Calculated properties

Cu$_2$Cd$_5$ (P6$_3$/mmc) by r²SCAN -> near-Fermi-level density of states (DOS, window half-width ≈ 0.4 eV) 0.243 states/eV per atom
TaNb2C3 (P-6m2) by PBEsol -> near-Fermi-level density of states (DOS, window half-width ≈ 0.4 eV) 0.423 states/eV per atom
Hf$_8$C$_5$ (R-3m), biaxially strained by +2% in the (0001) plane by revTPSS -> near-Fermi-level density of states (DOS, window half-width ≈ 0.4 eV) 0.399 states/eV per atom
TiCo$_2$Ta (P4/mmm) by LDA -> near-Fermi-level density of states (DOS, window half-width ≈ 0.4 eV) 1.369 states/eV per atom, maximum site-projected spin moment 0.388 μ_B
Ni$_5$CuSe$_6$ (R-3) by PBE -> near-Fermi-level density of states (DOS, window half-width ≈ 0.4 eV) 0.694 states/eV per atom
GeSi$_5$C$_5$Sn (P3m1), biaxially strained by -0.5% in the (0001) plane by GFN1-xTB (tight binding) -> near-Fermi-level density of states (DOS, window half-width ≈ 0.4 eV) 0.080 states/eV per atom, strain energy per atom 0.822 meV/atom, mean in-plane stress σ$_∥$ (positive = tensile) -1.850 GPa
Ti3Mo3C2N4 (P3m1), on the lattice of Hf3Mo3C2N4 by r²SCAN -> near-Fermi-level density of states (DOS, window half-width ≈ 0.4 eV) 0.468 states/eV per atom
kagome LuMn$_6$Sn$_6$ (P6/mmm), biaxially strained by +2% in the (0001) plane by WC -> near-Fermi-level density of states (DOS, window half-width ≈ 0.4 eV) 0.660 states/eV per atom, spin polarization near the Fermi level -15.57 %, maximum site-projected spin moment 2.424 μ_B [measured: unstrained LuMn6Sn6 (P6/mmm): ordered moment = 2.14 μB (for Mn, 2 K, neutron diffraction)]
TaSi5Ge6 (C2) by PBE (remark: doubtful) -> near-Fermi-level density of states (DOS, window half-width ≈ 0.4 eV) 0.290 states/eV per atom
MnFe2Ni9 (P4/mmm), -1.5% biaxial strain in the (110) plane by PBE -> near-Fermi-level density of states (DOS, window half-width ≈ 0.4 eV) 0.823 states/eV per atom, spin polarization near the Fermi level -34.39 %, maximum site-projected spin moment 3.210 μ_B
TaNbVN$_3$ (P3m1), under 6 GPa pressure by PBEsol -> near-Fermi-level density of states (DOS, window half-width ≈ 0.4 eV) 0.298 states/eV per atom
HfZr$_2$N$_3$ (Cmmm) by r²SCAN -> near-Fermi-level density of states (DOS, window half-width ≈ 0.4 eV) 0.301 states/eV per atom
Zr$_4$Nb$_3$N$_7$ (C2/m) by r²SCAN -> near-Fermi-level density of states (DOS, window half-width ≈ 0.4 eV) 0.307 states/eV per atom
MnIn4 (Im-3m) by SCAN -> near-Fermi-level density of states (DOS, window half-width ≈ 0.4 eV) 0.420 states/eV per atom, maximum site-projected spin moment 3.162 μ_B
Ge7SiC8 (P3m1), -1.6% biaxial strain in the (0001) plane by GFN1-xTB (tight binding) -> near-Fermi-level density of states (DOS, window half-width ≈ 0.4 eV) 0.199 states/eV per atom, strain energy per atom 6.552 meV/atom, mean in-plane stress σ$_∥$ (positive = tensile) -5.139 GPa
Ru$_3$IrO$_8$ (Cmmm), biaxially strained by -2% in the (010) plane by PBEsol -> near-Fermi-level density of states (DOS, window half-width ≈ 0.4 eV) 0.547 states/eV per atom